With r2SCAN, we obtain for Cs8CaMg3(SeO4)8·24H2O in P-1, No. 2 a formation energy of -1.29 eV/atom.

Calculations on AgCuIn2Se4 in I-4 with r2SCAN+rVV10 yield a formation energy of -0.51 eV/atom.

With DD-r2SCANH with spin-orbit coupling, we obtain for cuprite (Cu2O) a DD-r²SCANH Eg(min. direct) − Eg(fundamental) of 0.00 eV.

Calculations on carlfriesite (CaO8Te3) with derived from HSE06, and from the study of self-trapping (r2SCAN, with the carrier's self-interaction removed), with any spin-orbit correction yield a calculated separation of the self-trapped hole level from the CBM (any SOC correction included in the gap) of 2.39 eV.

Calculations on TaMo2Be2 in P4/mbm with r2SCAN yield a B0 of 224 GPa.

Calculations on Pd2Cu5 in Cmmm with r2SCAN+rVV10 yield a B0 of 178 GPa.

Calculations on AlGdNi4 in Cmmm, No. 65 with r2SCAN yield a magnetization M of 1.18 μ_B/atom.

With r2SCAN, we obtain for O14Rb3V5 in P31m, No. 157 a volume of 15.9 Å3/atom. Measurements on it find a volume of 15.78 Å³/atom (293 K, diffraction).

With the study of a defect (r2SCAN, against HSE06's band edges), we obtain for a Fe interstitial (Fe_i) in InLa3O6 in Cmc21, No. 36 a formation energy of the defect with the Fermi level at mid-gap, under growth conditions that favour it of 0.86 eV and a ΔEf of the interstitial (EF at mid-gap, μ of the pure element) of 0.86 eV.

Calculations on BiSSbTe2 in R3m, No. 160 with HSE06+D3 yield a calculated min. direct gap of 0.38 eV, a calculated SOC-corrected band gap of 0.36 eV, a ρ_calc of 7.19 g/cm3 and a decomposition energy (negative if stable) of 4 meV/atom.

Calculations on Pd5Pt5Ti2 in C2/m, No. 12 with r2SCAN yield a calculated E_gap of 0.00 eV.

With r2SCAN, we obtain for Ca3O8Ta2 in I41/a, No. 88 a calculated E_gap of 4.75 eV.

With r2SCAN, we obtain for antifluorite Ca2Sn a B0 of 33 GPa.

Calculations on N2TaZr3 in P21/m, No. 11 with r2SCAN yield a B0 of 201 GPa.

With r2SCAN, we obtain for AgSe2Y in P212121, No. 19 a position of the strongest infrared absorption line of 147 cm⁻¹, an integrated intensity of the strongest infrared band of 336 km/mol per formula unit, a volume-normalized sum of all IR mode intensities of 11.37 km/mol per Å³, a strongest IR peak intensity normalized to the sum of all IR intensities of 30 % and a highest Γ-point phonon frequency without LO–TO splitting of 226 cm⁻¹.

Calculations on As2CaMg2 in P-3m1, No. 164 with DD-r2SCANH with spin-orbit coupling yield a DD-r²SCANH Eg(min. direct) − Eg(fundamental) of 0.70 eV.

Calculations on Cd24CrO32Zn7 in Cm, No. 8 with r2SCAN yield a formation energy of -1.31 eV/atom.

With r2SCAN, we obtain for BrDy4S3 in P63/mmc, No. 194 a ρ_calc of 7.81 g/cm3, a decomposition energy (negative if stable) of 102 meV/atom and a total density of states (TDOS) at EF of 0.43 per eV per atom.

Calculations on interstitial F in Hf3Ir in I-42m with r2SCAN yield a binding energy of a single interstitial F atom of 3.51 eV, a volume occupied by a single inserted F atom of 9.6 Å3 and a F-induced change in net cell magnetic moment (one atom added) of -1.59 μB.

With r2SCAN, we obtain for the (10-3) surface plane of B6F2O11Sr3 in P21, No. 4 a surface energy γ of 0.79 J m⁻².

With r2SCAN, we obtain for B2CaO6Sr2 in C2/c, No. 15 a self-trapping energy of the electron polaron of 0.42 eV, a depth of the electron polaron state below the conduction band minimum of 2.47 eV and an energy level below the CBM of an electron self-trapped on B of 2.47 eV.

Calculations on Bi8IrO28Si7 in P1, No. 1 with r2SCAN yield a shear modulus G of 38 GPa and an elastic modulus of 94 GPa.

With r2SCAN, we obtain for Cu4Sn2Sr in I4/mcm, No. 140 a B0 of 84 GPa.

Calculations on the (11-1) surface plane of AgCu18P18Sr17 in C2, No. 5 with r2SCAN yield a surface energy γ of 0.99 J m⁻².